DFT results

According to DFT (r2SCAN), Al1 Ga5 N6 (space group No. 65) (-2% equibiaxial strain in (001)) has a volume of 9 Å3/atom.

According to hybrid DFT (HSE06), zinc-blende MgTe ([001] axis strained uniaxially by -2.4%) has a theoretical minimum direct energy gap of 3.212 eV. In the lab, unstrained MgTe (F-43m) shows a band gap of 3.6 eV.

At the DFT (PBEsol) level, Al1 Ga3 P2 Sb2 (space group No. 156) ([11-20] axis strained uniaxially by -1%) shows a volume of 24 Å3/atom.

According to DFT (r2SCAN), Os1 Pt5 (space group No. 65) has a volume of 15 Å3/atom.